Computed values

We ran DFT (LDA) on baddeleyite (ZrO₂) and found that its calculated band gap is 3.51 eV. As measured, it has a band gap of 5.5 eV.

When the (112̄0) face of CdZnTe₂ (P3m1, #156) (d_slab = 8.8 Å) is calculated with DFT-PBEsol, the calculated band gap is 1.81 eV.

When TaN (I4₁md, #109) is calculated with DFT-PBE, the calculated band gap is 0.58 eV. Experimentally, TaN (ε, hexagonal, P-62m) has a band gap of 0 eV (a metal, no gap).

We ran hybrid DFT (HSE06) on the (010) surface of Ge2Sc2SeTe4 (Cm) (5.8 Å film) and found that its calculated band gap is 2.11 eV.

When the (001) face of Hf₂ZrCN₂ (I4/mmm, #139) (d_slab = 20.8 Å) is calculated with PBE+rVV10L, the calculated band gap is 0.00 eV.

We ran HSEsol on the (010) face of GeSiO₄ (Cmmm, #65) (d_slab = 9.3 Å) and found that its calculated band gap is 3.47 eV.

When the (112̄0) face of Sr₂N (R3̄m, #166) (d_slab = 9.6 Å) is calculated with DFT-PBE, the calculated band gap is 0.00 eV.

We ran revPBE on HfTiSi₂ (P2₁/m, #11) and found that its calculated band gap is 0.00 eV.

We ran DFT (LDA) on a sheet of Bi3SbTe6 (Cm) (2 layers) and found that its calculated band gap is 0.50 eV.

When a sheet of Sb4SeS5 is calculated with DFT-PBEsol, the calculated band gap is 1.17 eV.

When a two-dimensional crystal of Mo₂Te₃S (Cm, #8) (2-layer stack) is calculated with DFT (r2SCAN), the calculated band gap is 0.73 eV.

When In₄TeSeS₂ (P3m1, #156) is calculated with r2SCAN+D3(BJ)-ATM, the calculated band gap is 0.62 eV.

We ran DFT-PBE on the (112̄0) face of SrCaCu₂Sb₂ (P3̄m1, #164) (d_slab = 4.5 Å) and found that its calculated band gap is 0.99 eV.

When hexagonal diamond (C) is calculated with DFT (r2SCAN), the calculated band gap is 3.57 eV. As measured, C (diamond, Fd-3m) has a band gap of 5.48 eV (CVD).

When the (110) surface of zinc-blende SnC (F-43m) (7.1 Å film, hydrogen-capped) is calculated with HSE06+D3(BJ), the calculated band gap is 2.96 eV.

When the (112̄0) face of PdNiSi (P3m1, #156) (d_slab = 4.0 Å) is calculated with DFT (r2SCAN), the calculated band gap is 0.00 eV.

When the (001) surface of RbLiF2 (C2/c) (3.9 Å film) is calculated with HSE06@PBE, the calculated band gap is 6.98 eV.

When a thin (112̄0)-oriented layer of Ge₃C (thickness ~7 Å, Sn replacing the outermost Ge atoms) is calculated with DFT-PBEsol (remark: doubtful: the gap is so narrow that the bands may be crossed or inverted), the calculated band gap is 0.03 eV.

When Ge3Sn (P-3m1) is calculated with hybrid DFT (HSE06) (remark: doubtful: the step to a band edge, which was taken from another method's bands, may not hold here), the calculated band gap is 0.00 eV.

We ran PBE0@PBE on the (11-20) surface of SnGeSSe (R3m) (8.0 Å film) and found that its calculated band gap is 2.07 eV.

When the (100) surface of ZrCuSi2 (P4/nmm) (5.5 Å film) is calculated with DFT (r2SCAN), the calculated band gap is 0.00 eV.

When HfSeS (C2/m, #12) is calculated with HSE06@PBE, the calculated band gap is 1.35 eV.

We ran PBE0@PBE on a two-dimensional crystal of WMoS₃Se (Cm, #8) (3-layer stack) and found that its calculated band gap is 1.86 eV.

We ran PBE0@PBE on the (110) face of B1 AlN (d_slab = 12.9 Å) and found that its calculated band gap is 3.05 eV. In experiments on bulk AlN (2H, P63mc), the band gap is 6.2 eV (300 K).